DFT results

BeAl₂SiN₄ in No. 121 was studied in r2SCAN+rVV10 with independent particles and HSE06's gap, where its Abbe number equals 47.9, its spread of the onset of absorption between polarisations equals 0.15 eV, its electronic permittivity by independent particles equals 4.09, its limiting solar efficiency of a film 500 nm thick equals 0.0 % and its absorption coefficient at 589 nm equals 0.00 per μm.

Y₂MgN in No. 63 was studied in DFT (r2SCAN), where its density equals 4.21 g/cm³, its energy above competing phases equals 78 meV/atom, its cohesive energy equals 4.65 eV/atom and its states at Fermi level equals 0.59 per eV per atom.

Dy2GaSn in P21/m was studied in r2SCAN+rVV10 (remark: 4f moments left out), where its magnetic moment equals 0.00 μB per atom.

SrLa3Te4 in R-3m was studied in r2SCAN+rVV10, where its ratio of the second-greatest to the greatest of the three principal plasma energies equals 1, its share of sunlight that a flat surface absorbs equals 59 % and its plasmonic quality −ε1/ε2 at 300 nm equals 0.00.

Within r2SCAN+U with independent particles and r2SCAN+U's gap, CaVO₂ in No. 166 is found to have an electronic permittivity by independent particles of 4.91, an absorption coefficient at 589 nm of 0.00 per μm and a limiting solar efficiency of a film 30 nm thick of 2.57 %.

PrAsSe in No. 129 (pH: 7) was studied in a Pourbaix diagram (r2SCAN+rVV10, with tabulated energies of ions and oxides), where its driving force to decompose in water at pH 7 and 1.23 V equals 4.53 eV per atom, its share of its atoms other than O and H that dissolve or leave as gas at pH 7 and 1.23 V equals 33 % and its volume of the solids with oxygen that it turns into at pH 7 and 1.23 V, over its own equals 1.1.

Within perturbation theory (r2SCAN), bismuth disulfide (BiS₂) in No. 12 is found to have an electronic permittivity, as AMSET was given it of 12.0.

Within DFT (r2SCAN), Au₃SnAs₇ in No. 11 is found to have a formation energy of -0.05 eV per atom.

The (111) surface plane of Sr₅Mo₂N₇ in No. 2 was studied in r2SCAN+rVV10, where its ionization energy equals 1.69 eV.

The (101) surface of YNiC in P42/mmc (no spin) was studied in DFT (r2SCAN), where its work function equals 2.82 eV.

Ba4SiBr4 in C2/m was studied in r2SCAN, without spin-orbit coupling, over all directions, where its electron effective mass equals 0.64 electron masses.

Within DFT (r2SCAN), the (111) surface of Fe2Al9 in P21/c is found to have a work function of 4.11 eV.

Cs₂Mg₃Te₄ in No. 72 was studied in DFT (r2SCAN), where its formation energy equals -1.24 eV per atom.

Within HSE06, without spin-orbit coupling, CaCu2O4 in I41/a is found to have a calculated band gap in the photodiode of 2.25 eV.

Within DFT (r2SCAN), Sc₃TlN in No. 221 is found to have a volume of 17.6 Å³ per atom.

The (001) surface plane of Sr₃GaP₃ in No. 64 was studied in r2SCAN+rVV10, where its ionization energy equals 3.46 eV.

Within DFT (r2SCAN), cubic Rb₂KGaF₆ is found to have a calculated Kane energy of the transition across the least direct gap of 0.00 eV.

Within rev-vdW-DF2, TiOF in P4/mmm is found to have a formation energy of -3.26 eV per atom.

Within DFT (r2SCAN), CsTm2Cu3Se5 in Cmcm is found to have a density of 6.87 g/cm³ and an energy above competing phases of 8 meV/atom.

beta-hafnium molybdate in No. 15 was studied in DFT (r2SCAN), where its magnetic moment equals 0.00 μB per atom.

Al₂Ge₂O₇ in No. 15 was studied in G0W0 with spin-orbit coupling, where its calculated band gap equals 7.01 eV.

K₃Cu₈Te₂S₄ in No. 12 was studied in r2SCAN+rVV10, where its volume equals 19.3 Å³ per atom.

Within r2SCAN+U with the gap of HSE06, with independent particles, MgTi₂O₄ in No. 88 is found to have a film's extinction coefficient k at 193 nm of 0.46 and a film's refractive index n at 193 nm of 2.35.

Within r2SCAN+D4, SiC2N6H12F6 in C2/m is found to have a density of 1.78 g/cm³ and an energy above competing phases of -1 meV/atom.